Computed values

wurtzite magnesium selenide by r²SCAN+rVV10 (remark: without LO-TO splitting) => highest optical phonon frequency at Γ 299 cm^-1
Pb3TiO6 (space group P4bm) by r²SCAN (remark: without LO-TO splitting) => highest optical phonon frequency at Γ 798 cm^-1
cubic gallium(III) fluoride (space group Pm-3m, #221) by r²SCAN (remark: without LO-TO splitting) => highest optical phonon frequency at Γ 594 cm^-1
rhombohedral Bi2CaK4 (space group R-3m, #166) by r²SCAN+rVV10 (remark: without LO-TO splitting) => highest optical phonon frequency at Γ 162 cm^-1
trigonal V2ScK2RbO8 (space group P-3m1, #164) by r²SCAN (remark: without LO-TO splitting) => highest optical phonon frequency at Γ 962 cm^-1
cubic caesium potassium antimonide by r²SCAN+rVV10 (remark: without LO-TO splitting) => highest optical phonon frequency at Γ 114 cm^-1
CaTaVO6 (space group P1) by r²SCAN+rVV10 (remark: without LO-TO splitting) => highest optical phonon frequency at Γ 904 cm^-1
tetragonal sodium hexafluorostannate(IV) (space group I4/m, #87) by r²SCAN+rVV10 (remark: without LO-TO splitting) => highest optical phonon frequency at Γ 582 cm^-1
monoclinic barium diazide (space group C2/m, #12) by r²SCAN (remark: without LO-TO splitting) => highest optical phonon frequency at Γ 2173 cm^-1
La3GaO6 (space group Cmc21) by HSE (remark: without LO-TO splitting) => highest optical phonon frequency at Γ 650 cm^-1
cubic calcium zirconium hexafluoride by r²SCAN+rVV10 (remark: without LO-TO splitting) => highest optical phonon frequency at Γ 635 cm^-1; vs expt.: highest zone-centre phonon 637 cm⁻¹ (powder, 295 K, micro-Raman)
K2NiSe2 (space group Immm) by r²SCAN+rVV10 (remark: without LO-TO splitting) => highest optical phonon frequency at Γ 280 cm^-1
orthorhombic MgI3SCN (space group Pmn2_1, #31) by r²SCAN+rVV10 (remark: without LO-TO splitting) => highest optical phonon frequency at Γ 2235 cm^-1
rhombohedral Ta7Cs8SbF48 (space group R3, #146) by r²SCAN (remark: without LO-TO splitting) => highest optical phonon frequency at Γ 688 cm^-1
Mg2TaN3 (space group C2/m) by r²SCAN (remark: without LO-TO splitting) => highest optical phonon frequency at Γ 730 cm^-1
stannite Cu2HgGeS4 (space group I-42m) by r²SCAN+rVV10 (remark: without LO-TO splitting) => highest optical phonon frequency at Γ 380 cm^-1